- cubic BaZrO3 (Pm-3m): DFT-r2SCAN (remark: of the electrons alone, at long wavelengths) refractive index 2.12, birefringence 0.000
- rock salt YN (Fm-3m), at the r2SCAN geometry: G₀W₀@r²SCAN calculated band gap 1.12 eV [measured: band gap 1.5 eV]
- LiMnPO4 (Pnma): r²SCAN+rVV10 formation energy -2.47 eV per atom
- Ni3(BO3)2 (Pnnm): HSEsol volume 8.8 Å³ per atom [measured: volume 9.07 Å³/atom (diffraction)]